First-principles data

Compound; Symmetry; System; observed; Functional; Static dielectric constant κ
SrPtTeO6; P312; -4.5% biaxial strain in the (0001) plane; -; r2SCAN; 8.3
SrAlSiO4F; C2/c; -; -; r²SCAN+D3(BJ)-ATM; 8.7
spinel Ga₂O₄Zn; -; -1.5% uniaxial deformation along [111]; unstrained Ga2O4Zn (Fd-3m): static permittivity 10.5 (microwave Hakki-Coleman resonator); PBEsol; 11.0
Cs₂F₆Pd; P-3m1; under 5 GPa; -; PBEsol; 5.3
Br₄Cs₂Pd; I4/mmm; -; -; r2SCAN; 4.6
B₃Ca₄LaO₁₀; Cm; under 7.5 GPa; B3Ca4LaO10 (Cm) at ambient pressure: static permittivity 9.87 (along a, free permittivity ε11); r2SCAN; 9.9
O₂Te; C2; +3% biaxial strain in (100), no Poisson relaxation; unstrained O2Te (paratellurite, P41212): static permittivity 23.44 (single crystal, 300 K); r2SCAN; 16.5
Sr2ZrPdO6; Fm-3m; -; -; r2SCAN; 29.4
Mg₂STe; Cm; -; -; PBEsol; 7.8
AgInO₅S; C2/c; -; -; r2SCAN; 12.1
BaCl₄; P-1; -; -; PBEsol; 14.0
SrSiO3; Pm-3m; at 10 GPa; SrSiO3 (C2/c) at ambient pressure: static permittivity 7 (approximate value); BLYP; 21.7